{"compound": "Sc3NiZn2", "space_group": "Cmmm, No. 65", "system": "(010)-oriented surface, 13.7 Å slab", "method": "DFT-PBEsol", "remark": "doubtful", "density of states within about 0.2 eV of the Fermi energy [states/eV per atom]": 0.789}
{"compound": "K3Ag2F7", "space_group": "Ccce, No. 68", "system": "neutral missing Ag atom, 24 atoms per supercell, pure elements as reference", "method": "DFT-PBEsol", "E_f [eV]": 1.82}
{"compound": "SrPt4ZnSb", "space_group": "P-1, No. 2", "system": "neutral native Pt interstitial, 42 atoms per supercell, pure elements as reference", "method": "DFT-PBEsol", "E_f [eV]": 2.52}
{"compound": "CaLaRh2", "space_group": "P4/mmm, No. 123", "system": "neutral missing Rh atom, 32 atoms per supercell, pure elements as reference", "method": "PET-OMAD-S (machine-learned potential)", "E_f [eV]": 0.18}
{"compound": "Co3PdNi", "space_group": "Cmcm", "system": "(010) surface, 11.2 Å film", "method": "DFT-PBEsol", "electron work function [eV]": 4.55}
{"compound": "beta-nickel oxalate", "method": "DFT (r2SCAN)", "remark": "not the ground state", "lattice constant a [Å]": 5.293, "unit cell dimension b [Å]": 4.966, "c-axis length [Å]": 5.995, "experiment": "b = 5.168 Å (X-ray powder diffraction refinement, on the paper's own axes)"}
{"compound": "zirconium silicate", "space_group": "I4_1/amd, No. 141", "system": "As substituting for O, 1 out of 32", "method": "r2SCAN+D3(BJ)-ATM", "substitutional energy [eV]": 9.42}
{"compound": "TiMnIrGe", "space_group": "F-43m, No. 216", "system": "neutral missing Ti atom, 32 atoms per supercell, pure elements as reference", "method": "PET-OMat-S (machine-learned potential)", "E_f [eV]": 3.20}
{"compound": "δ-Pd2Al3", "system": "Cd substituting for Pd, 1 out of 18", "method": "HISS", "density of states within about 0.4 eV of the Fermi energy [states/eV per atom]": 0.186}
{"compound": "Sr3Ga8", "space_group": "P-1, No. 2", "system": "neutral missing Sr atom (14-fold site), calculated in a cell of 44 atoms", "method": "hybrid DFT (HSE06)", "density of states within about 0.4 eV of the Fermi energy [states/eV per atom]": 0.328}
{"compound": "TiVRhGa", "space_group": "F-43m, No. 216", "system": "Ru substituting for Rh, 1 out of 8", "method": "SevenNet-0 (machine-learned potential)", "substitutional energy [eV]": 0.38}
{"compound": "fluorite-type radium fluoride", "method": "hybrid DFT (HSE06)", "computed band-gap energy [eV]": 7.89}